Calculated properties

When CdS (P63mc) is measured, the formation enthalpy is -144.3 kJ/mol (wurtzite, 298 K).
Task: estimate the PBE0 result for wurtzite cadmium sulfide (space group P63mc).
Answer: heat of formation -0.79 eV per atom

In experiments on TiCr2 (P63/mmc), a = 4.932, c = 7.961 Å (MgZn2 type (C14), high-temperature form).
Task: estimate the HSE06 result for C14 TiCr2 (space group P63/mmc).
Answer: cell parameter a 5.498 Å and lattice parameter c 7.582 Å

Measurements on RbI (Fm-3m) find a shear modulus of 5 GPa, a Young's modulus of 13 GPa (polycrystal, 298 K), a Poisson's ratio of 0.304 (NaCl structure, polycrystal, 298 K, Voigt-Reuss-Hill average of single-crystal constants, from single-crystal elastic constants), a C11 of 25.6 GPa (rock-salt, single crystal, 300 K) and a C12 of 3.776 GPa (NaCl type, single crystal, 298 K, adiabatic).
Task: estimate the revTPSS result for rock salt rubidium iodide (space group Fm-3m).
Answer: orientation-averaged shear modulus G 4.76 GPa, E_iso 12.1 GPa, polycrystalline Poisson's ratio ν 0.275, c11 21.6 GPa, c12 2.7 GPa and c13 2.7 GPa

Measurements on CaMgSiO4 (Pnma) find a formation enthalpy of -3.3502 eV/atom (monticellite, 298.15 K).
Q: What does RPBE give for monticellite (CaMgSiO4) (space group Pnma)?
A: The heat of formation is -2.80 eV per atom.

Q: What does CAM-B3LYP give for orthorhombic palladium diselenide (r²SCAN-relaxed geometry)?
A: The computed smallest valence-to-conduction band separation at the same k-point is 4.20 eV.

Measurements on Pb3O4 (P42/mbc) find a = 8.815, c = 6.565 Å (minium, 298 K, X-ray diffraction).
Task: estimate the revPBE result for Pb3O4 (space group P42/mbc).
Answer: cell parameter a 9.182 Å and lattice parameter c 6.829 Å

When SrO (Fm-3m) is measured, the C44 is 56 GPa.
Q: What does vdW-DF-cx give for rock salt strontium oxide (space group Fm-3m)?
A: The c33 is 188 GPa, the c44 is 53.1 GPa and the c66 is 53.1 GPa.

Task: estimate the PBE0 result for rock salt barium telluride (space group Fm-3m) (geometry from r2SCAN plus rVV10 nonlocal correlation).
Answer: computed smallest valence-to-conduction band separation at the same k-point 3.37 eV

Task: estimate the PBE+D3 result for inverse spinel iron(II,III) oxide (remark: D3 may have made this false; the same as without the splitting, since it is a metal in PBE+D3).
Answer: maximum Gamma-point phonon wavenumber with the LO-TO correction 616 1/cm

Task: estimate the vdW-DF2 result for RbY(TeO3)2 (space group Pnma).
Answer: computed E_gap 3.13 eV

Task: estimate the MS2 result for Cs2AgF4 (space group Cmce).
Answer: site-resolved spin magnetic moment of Ag 0.57 μ_B

As measured, KZnF3 (Pm-3m) has a shear modulus of 39.2 GPa (Voigt average of measured elastic constants), a Poisson's ratio of 0.289 (cubic perovskite, 295 K, Hill average of measured single-crystal elastic constants, ultrasonic pulse), a C11 of 134.5 GPa and a C12 of 52.7 GPa.
Task: estimate the vdW-DF3-opt2 result for perovskite KZnF3 (space group Pm-3m).
Answer: orientation-averaged shear modulus G 37.0 GPa, E_iso 96.1 GPa, polycrystalline Poisson's ratio ν 0.298, c11 136 GPa, c12 51.1 GPa and c13 51.1 GPa

Task: estimate the optB86b-vdW result for B12 H10 O24 Zn1 (space group P21/c).
Answer: computed smallest valence-to-conduction band separation at the same k-point 5.83 eV

In the lab, Ru (P63/mmc) shows a bulk modulus of 320.8 GPa (hcp).
Task: estimate the SCAN result for hcp ruthenium.
Answer: K0 356 GPa

Q: What does rVV10 give for WTe2 (space group Pmn21)?
A: The volume per atom is 27.2 Å3/atom.

Q: What does rev-vdW-DF2 give for Ni2VGa (space group Fm-3m)?
A: The heat of formation is -0.29 eV per atom.

Measurements on EuF3 (Pnma) find a volume of 12.74 Å³/atom (diffraction).
Q: What does RPBE give for EuF3 (space group Pnma) (remark: it relaxed far from the starting structure)?
A: The volume per atom is 14.9 Å3/atom.

When Sr (Fm-3m) is measured, the volume is 56.32 Å³/atom (diffraction).
Task: estimate the optB86b-vdW result for Sr (space group Fm-3m).
Answer: volume per atom 52.1 Å3/atom

When MnPS3 (C2/m) is measured, the optical gap is 3.0 eV (monoclinic).
Q: What does revTPSS give for manganese phosphorus trisulfide (space group C2/m) (remark: it relaxed far from the starting structure)?
A: The computed E_gap is 1.51 eV.

In the lab, NbRh3 (Pm-3m) shows a = 3.857 Å (diffraction).
Task: estimate the rVV10 result for NbRh3 (space group Pm-3m).
Answer: cell parameter a 3.926 Å

Task: estimate the G0W0@HSE06 result for lanthanum orthoferrite (LaFeO3) (cell and ions relaxed in r2SCAN+U).
Answer: computed smallest valence-to-conduction band separation at the same k-point 4.30 eV

As measured, VSi2 (P6422) has a = 4.562, c = 6.359 Å (hexagonal, CrSi2 type).
Q: What does r2SCAN give for C40 VSi2 (space group P6422)?
A: The cell parameter a is 4.534 Å and the lattice parameter c is 6.330 Å.

As measured, La2O3 (P-3m1) has a formation enthalpy of -1794.1 kJ/mol (298 K).
Task: estimate the PBE result for C-type lanthanum oxide.
Answer: heat of formation -3.43 eV per atom

Q: What does HSE06+D3 give for 1T-hafnium ditelluride (space group P-3m1)?
A: The computed E_gap is 0.00 eV.